| formula | space group | system | functional | remark | result | lab value |
|---|---|---|---|---|---|---|
| K$_3$TlPr$_4$Te$_8$ | #166 | neutral vacancy on the Tl sublattice | r²SCAN+rVV10 | 4f moments left out | net magnetic moment of the vacancy supercell relative to the pristine supercell 0.00 μ_B | - |
| Bi2OSe2 | P4/nmm | (001) surface | DD-RSH-CAM, as a correction to r²SCAN+rVV10 | - | ionisation energy (DD-RSH-CAM) 5.30 eV; electron affinity (EA) from the DD-RSH-CAM hybrid functional 4.39 eV | - |
| chalcopyrite CuAlSe$_2$ | - | - | hybrid DFT (HSE06) | - | net magnetic moment μ 0.0 Bohr magnetons per atom | - |
| Ba$_3$MgNb$_2$O$_9$ | #164 | - | r²SCAN+rVV10 | - | average volume per atom 14 Å3/atom | volume = 13.64 Å³/atom (diffraction) |
| CaPd5 | P6/mmm | (21-31) surface | DFT (r2SCAN) | - | surface energy γ 1.4 J m⁻² | - |
| Ca$_3$Mg$_7$Pd$_4$ | #12 | - | r²SCAN+rVV10 | - | E$_f$ -0.5 eV/atom | - |
| Ca$_2$CdZn$_2$Se$_5$ | #119 | - | r²SCAN+rVV10 | - | theoretical direct gap E$_g$^dir 1.83 eV | - |
| PtAu$_2$Sn$_4$ | #166 | - | r²SCAN+rVV10 | - | shear elastic modulus 11 GPa; Young's modulus 30 GPa | - |
| NiMn$_2$Se$_4$ | #227 | - | DFT (r2SCAN) | - | E$_f$ -0.7 eV/atom | - |
| Ga$_2$Te$_3$ | #9 | neutral vacancy on the Te sublattice | r²SCAN+rVV10 | - | net magnetic moment of the vacancy supercell relative to the pristine supercell 0.00 μ_B | - |
| Pr$_{17}$Dy$_6$ScO$_{36}$ | #1 | - | DFT (r2SCAN) | 4f moments left out | net magnetic moment μ 0.0 Bohr magnetons per atom | - |
| LaSb$_2$ | #64 | (100) slab | r²SCAN+rVV10 | - | surface energy γ 0.8 J m⁻² | - |